Computed values

At the DFT-HSE06 level, HgMg3S3Te (R3m) shows a calculated band gap of 0.96 eV. At the MS-B86bl level, anatase-type SnO2 (I41/amd, No. 141) shows a calculated band gap of 1.77 eV. In experiments on SnO2 (P42/mnm), the band gap is 3.5 eV (approximate). According to DFT-HSE06, ZnNi3S4 (P-43m, No. 215) has a calculated band gap of 0.00 eV. At the HSE06+D3(BJ) level, C6H11NO2 (P-1, No. 2) (ε_[010] = +1%, uniaxial) (remark: doubtful: a label or description may not fit the structure that was computed) shows a calculated band gap of 6.57 eV. According to DFT-r2SCAN, InGa4NAs4 (R3m, No. 160) has a calculated band gap of 0.00 eV. According to BEEF-vdW, La12PdAuIn4 (P-62m) has a calculated band gap of 0.00 eV. According to WC, n = 2 Ruddlesden–Popper Sr3Ti2O7 has a calculated band gap of 1.89 eV. Experiment gives it a band gap of 3.2 eV (layered perovskite). At the DFT-r2SCAN level, ZrPtSi (Pnma, No. 62) (+3.6% strain along [100], no Poisson relaxation) shows a calculated band gap of 0.00 eV. According to DFT-PBEsol, TiCrFe2Ir2Al2 (P-4m2, No. 115) (remark: not the ground state) has a calculated band gap of 0.00 eV. According to DFT (LDA), HgBr2 (Cmc21) (at 1.5 GPa) (remark: doubtful) has a calculated band gap of 1.42 eV. Measurements on HgBr2 (Cmc21) at ambient pressure find a band gap of 3.3 eV. According to DFT-r2SCAN, Ir5Au (Cmmm, No. 65) (+2% (100) biaxial strain, out-of-plane dimension fixed) has a calculated band gap of 0.00 eV. At the SCAN+rVV10 level, TeS3O8 (C2, No. 5) shows a calculated band gap of 2.62 eV. At the DFT-PBEsol level, MnFe15 (Pm-3m, No. 221) shows a calculated band gap of 0.00 eV. According to r2SCAN-L, ZnCN2 (P63/mmc) has a calculated band gap of 1.98 eV. In the lab, ZnCN2 (I-42d) shows a band gap of 4.32 eV (indirect gap). At the DFT-HSE06 level, Li3PO4 (P-43m, No. 215) shows a calculated band gap of 7.49 eV. Experiment gives Li3PO4 (Pnma) an optical gap of 8.37 eV (single crystal, 78 K, optical absorption edge at K = 100 cm-1). According to GW (G0W0 from r2SCAN), Na3Ag3As2 (R-3m, No. 166) has a calculated band gap of 0.64 eV. At the DFT (LDA) level, MnNiAl2 (P4/mmm, No. 123) shows a calculated band gap of 0.00 eV. At the DFT-HSE06 level, ε-Ti2N (P42/mnm, No. 136) ([110], [001] shear strain component = +4.5%) shows a calculated band gap of 0.00 eV. According to PBEsol+DMFT, BaTiSe3 (Pm-3m, No. 221) has a calculated band gap of 0.00 eV. Experiment gives BaTiSe3 (P31c) a band gap of 0.2 eV (lowest absorption edge in polarised infrared transmission). According to DFT-HSE06, CV2 (P-3m1, No. 164) (+2.4% strain along [0001], no Poisson relaxation) has a calculated band gap of 0.00 eV. In experiments on unstrained VC0.5 (alloy, orthorhombic, Pbcn), the band gap is 0 eV (a metal, no gap). At the DFT-HSE06 level, cubic Na3SbSe4 shows a calculated band gap of 1.83 eV. According to TM, Y2Co5P2 (P4/mmm) has a calculated band gap of 0.00 eV. According to HISS, BaCu2Ge (P63/mmc, No. 194) has a calculated band gap of 0.00 eV. At the DFT-HSE06 level, Hg3Zn5S5Se3 (P3m1, No. 156) (+1% isotropic strain within the (0001) plane) shows a calculated band gap of 0.78 eV. According to DFT-HSE06, Y5HfN6 (C2/m, No. 12) has a calculated band gap of 0.00 eV. According to B1WC, Li2SrGeS3Se (Cm, No. 8) (constrained to the Li2BaGeS3Se lattice) has a calculated band gap of 3.08 eV. According to DFT-PBEsol, ZrHfSiGe (Pmmm, No. 47) has a calculated band gap of 0.00 eV. At the SOGGA11 level, Cs2SeS2 (Cmc21, No. 36) (ε_[001] = -3%, uniaxial) (remark: doubtful: it relaxed to a cell whose proportions differ from the given one's by over 8%) shows a calculated band gap of 1.42 eV. At the DFT-PBEsol level, V2InN (P63/mmc, No. 194) (constrained to the Ti2InN lattice) shows a calculated band gap of 0.00 eV. According to DFT-PBEsol, MgHg2STe2 (Cm) (at 1.5 GPa) (remark: doubtful: the gap is so narrow that the bands may be crossed or inverted) has a calculated band gap of 0.11 eV. At the DFT-HSE06 level, URh2Ge2 (I4/mmm, No. 139) (+2.4% strain along [100], no Poisson relaxation) shows a calculated band gap of 0.00 eV. Experiment gives unstrained URh2Ge2 (phase not stated) a band gap of 0 eV (a metal, no gap). According to DFT-r2SCAN, Fe5Sn (Cmmm, No. 65) (constrained to the Fe5Ge lattice) has a calculated band gap of 0.00 eV.